[HSEsol+SOC] As1 Cd1 P1 Si1 (I212121): computed widest gap near the Fermi level = 1.761 eV, computed gap between filled and empty levels = 1.761 eV
[hybrid DFT (HSE06)] Tl2Se2O5 (P1): computed widest gap near the Fermi level = 4.637 eV, computed gap between filled and empty levels = 4.637 eV
[DD-r²SCANH+SOC] SnGe3S2Te2 (Pm): computed widest gap near the Fermi level = 0.640 eV, computed gap between filled and empty levels = 0.640 eV
[B3PW91] Ag1 La1 Se1 Te1 (P21/c), Co_Ag, Co doping level: 25%: computed widest gap near the Fermi level = 1.363 eV, computed gap between filled and empty levels = 1.363 eV, net spin moment of the cell = 2 μB, largest spin moment on one atom = 1.901 μB
[hybrid DFT (HSE06)] La4 Lu1 O9 Y1 (Cm), neutral V_La (site 3 of 4), supercell size: 30 atoms: computed widest gap near the Fermi level = 2.587 eV, computed gap between filled and empty levels = 2.262 eV, net spin moment of the cell = 3 μB, largest spin moment on one atom = 0.717 μB
[hybrid DFT (HSE06)] Be2 P2 Sr1 (I4/mmm), neutral P_Be, supercell size: 25 atoms: computed widest gap near the Fermi level = 0.439 eV, computed gap between filled and empty levels = 0.000 eV
[r²SCAN+D4] Al3 As2 Ga3 Sb4 (Pmm2), C_As, site fraction 1/8: computed widest gap near the Fermi level = 0.358 eV, computed gap between filled and empty levels = 0.000 eV
[hybrid DFT (HSE06)] β-trilithium tantalate, Pd_Li (site 1 of 3), site fraction 1/12: computed widest gap near the Fermi level = 2.838 eV, computed gap between filled and empty levels = 2.838 eV, net spin moment of the cell = 1 μB, largest spin moment on one atom = 0.765 μB [experiment: undoped Li3TaO4 (C2/c): smallest direct gap = 4.85 eV (diffuse reflectance)]
[DD-PBE0] Li6PO5Cl (F-43m): computed widest gap near the Fermi level = 9.360 eV, computed gap between filled and empty levels = 9.360 eV
[DD-r²SCANH] strontium titanium trioxide (SrTiO3) (Imma), Ni_Ti, site fraction 1/6: computed widest gap near the Fermi level = 2.337 eV, computed gap between filled and empty levels = 2.337 eV [experiment: undoped SrTiO3 (Pm-3m): band gap = 3.2 eV (powder, photoelectrochemical photocurrent spectrum)]
[PBEsol+D3(BJ)] ordered In0.125Ga0.875Te0.25Se0.75 (P1), neutral Se_Te (next to 1 Ga and 2 In), supercell size: 32 atoms: computed widest gap near the Fermi level = 0.251 eV, computed gap between filled and empty levels = 0.251 eV
[DFT (r2SCAN)] CuFeI4 (C2), neutral Cu vacancy, 36-atom cell: computed widest gap near the Fermi level = 0.884 eV, computed gap between filled and empty levels = 0.000 eV
[CAM-B3LYP] 1T-HfS2 (P-3m1): computed widest gap near the Fermi level = 4.563 eV, computed gap between filled and empty levels = 4.563 eV [experiment: band gap = 1.96 eV (n-type)]
[DFT (r2SCAN)] Mg1 O6 Si2 Sn1, neutral Mg_Si in a sheet, supercell size: 30 atoms: computed widest gap near the Fermi level = 3.657 eV, computed gap between filled and empty levels = 0.027 eV
[hybrid DFT (HSE06)] monoclinic lanthanum orthovanadate, Ca_La, site fraction 1/4: computed widest gap near the Fermi level = 4.138 eV, computed gap between filled and empty levels = 0.402 eV, net spin moment of the cell = 1 μB, largest spin moment on one atom = 0.309 μB [experiment: undoped LaVO4 (monoclinic monazite, P21/c): band gap = 3.4 eV (powder, 300 K, diffuse reflectance)]
[r²SCAN+rVV10] ordered GeS0.375Se0.625 (P1), neutral V_Ge (site 1 of 6), supercell size: 32 atoms: computed widest gap near the Fermi level = 1.268 eV, computed gap between filled and empty levels = 0.000 eV